Computed values

compound & symmetry & case & observed & method & remark & result \\
\hline
ScZr2Zn6 & P6/mmm & (10-10) surface, 6.4 Å film & - & vdW-DF2 & doubtful: it includes the strain energy of another functional's geometry & surface energy per unit area 1.14 J/m^2 \\
4H-CdBr2 & - & sheet, 1 layer & - & HSE06+D3 & doubtful & harmonic mean of the directional hole effective masses 0.980 m₀ \\
ZrRhAg2 & I4/mmm, tetragonal & - & - & HSE06 & doubtful: it includes the strain energy of another functional's geometry & formation enthalpy -0.41 eV/atom \\
CdZn2Te3 & Cmc21 & (100) surface, 6.6 Å film & - & GAM & - & electron affinity 3.37 eV \\
Tc2P3 & C2/m & (100) surface, 10.2 Å film & - & r²SCAN+SOC & doubtful: it includes the strain energy of another functional's geometry & surface energy per unit area 1.28 J/m^2 \\
BaAl2Ge2 & I4/mmm, tetragonal & - & - & HSE06 & - & D(E) averaged from about 0.2 eV below to about 0.2 eV above EF 0.148 states/eV per atom \\
Ta2VO6 & C2/m, monoclinic & (010) surface, 3.7 Å film & - & TM & - & IP 3.65 eV \\
ScHf5C6 & C2/m, monoclinic & vanadium dopant on a hafnium site (site 1 of 3), 1 in 20 & - & HSE06 & - & D(E) averaged from about 0.4 eV below to about 0.4 eV above EF 0.170 states/eV per atom \\
Np2Se5 & P42/nmc, tetragonal & (001) surface, 10.3 Å film & - & rVV10 & doubtful: the k-mesh, or the interpolation on it, may be too coarse & magnetization M 0.95 Bohr magnetons per atom \\
Y7PbN8 & P4/mmm, tetragonal & far pair & - & GGA-PBEsol & doubtful & energy change ΔE on forming the pair from isolated defects -0.223 eV \\
Pd5BiSe2 & I4/mmm, tetragonal & sheet, 1 layer & - & LDA & - & D(E) averaged from about 0.2 eV below to about 0.2 eV above EF 0.599 states/eV per atom \\
Ag7Cu & I4/mmm, tetragonal & neutral V_Cu defect, 32-atom cell & - & BEEF-vdW & - & D(E) averaged from about 0.4 eV below to about 0.4 eV above EF 0.274 states/eV per atom \\
AlAsSiS & P3m1, trigonal & sheet, 2 layers & - & r²SCAN+D3(BJ) & - & harmonic mean of the directional hole effective masses 0.183 m₀ \\
LaNbO4 & I41/a & (101) surface, 9.7 Å film & - & HSE06 & - & mean distance to the closest neighbouring atom 1.934 Å; geometric slab thickness excluding atomic radii 8.759 Å; smallest interatomic separation 1.807 Å \\
Cd3SnPb2As3Sb3 & Cm, monoclinic & - & - & GGA-PBEsol & - & speed of sound (longitudinal, polycrystalline) 3.110 km/s; speed of sound (shear waves, polycrystal) 1.493 km/s; Debye characteristic temperature from elastic data 157.9 K \\
W2Mo5CrN8 & P3m1 & P substituting for N (site 2 of 8), 12.5% P & - & GGA-PBEsol & - & D(E) averaged from about 0.4 eV below to about 0.4 eV above EF 0.467 states/eV per atom \\
Re2SSe3 & P-1, triclinic & - & - & HSE06+D3 & - & calculated energy gap 1.76 eV \\
KZrTe2 & R3m, rhombohedral & (11-20) surface, 4.1 Å film & - & r²SCAN & - & mean distance to the closest neighbouring atom 3.032 Å; geometric slab thickness excluding atomic radii 2.655 Å; smallest interatomic separation 2.832 Å \\
gamma-TeO2 & P212121 & (100) surface, 8.6 Å film & bulk TeO2 (alpha-TeO2 (paratellurite), P41212): smallest direct gap = 3.79 eV (powder, diffuse reflectance spectroscopy) & SG4 & - & calculated Eg^dir 2.635 eV \\
Pb7Se5Te2 & C2/m, monoclinic & neutral V_Se defect (site 3 of 3), 42-atom cell, from the pure elements & - & LDA & doubtful: it includes the strain energy of another functional's geometry & E_form 2.50 eV \\
MoRh3Zn2 & P4/mmm, tetragonal & (110) surface, 8.0 Å film & - & HSE06 & - & calculated energy gap 0.00 eV \\
YAgSn & P63mc, hexagonal & (10-10) surface, 4.0 Å film & - & GGA-PBEsol & - & D(E) averaged from about 0.2 eV below to about 0.2 eV above EF 1.037 states/eV per atom \\
Hf3Zr3S2Se10 & Cm, monoclinic & - & - & B3LYP & - & calculated energy gap 1.55 eV \\
FePdNi3 & P-1 & (001) surface, 10.7 Å film & - & GGA-PBEsol & - & surface energy per unit area 2.94 J/m^2 \\
HfTaB4 & P6/mmm, hexagonal & - & - & r²SCAN+SOC & - & D(E) averaged from about 0.4 eV below to about 0.4 eV above EF 0.223 states/eV per atom \\
SrSnF6 & Immm, orthorhombic & - & - & HSE06 & - & cell parameter a 6.209 Å; lattice parameter b 6.205 Å; c lattice constant 8.779 Å; density ρ 3.145 g/cc; mean distance to the closest neighbouring atom 2.028 Å; average distance from Sn to its 6 nearest neighbors 1.973 Å \\
CaZnGe & P63/mmc & (11-20) surface, 6.4 Å film & - & r²SCAN & - & D(E) averaged from about 0.2 eV below to about 0.2 eV above EF 0.437 states/eV per atom \\
Hf4TaSSe9 & P1 & neutral Se vacancy (site 5 of 9), 30-atom cell & - & rVV10 & - & D(E) averaged from about 0.4 eV below to about 0.4 eV above EF 0.291 states/eV per atom \\
Nb3SnS6 & P6322, hexagonal & neutral S_Sn defect, 40-atom cell, from the pure elements & - & r²SCAN & - & E_form 2.23 eV \\
Ba4ZrTa3O12 & R-3m, rhombohedral & - & - & HSE06 & - & calculated energy gap 0.00 eV \\
TiSn3S5Se3 & P1, triclinic & neutral V_Se defect (site 1 of 3), 24-atom cell, from the pure elements & - & OFR2 & doubtful: it includes the strain energy of another functional's geometry & E_form 1.21 eV \\
Al8As7Sb & Cm, monoclinic & Ge_Al defect (site 5 of 8), 1 in 16 & - & r²SCAN & - & cell parameter a 13.48 Å; lattice parameter b 4.078 Å; c lattice constant 14.08 Å; mean distance between the dopant and its 4 nearest neighbours 2.558 Å; relative variation of the volume per atom 0.731 % \\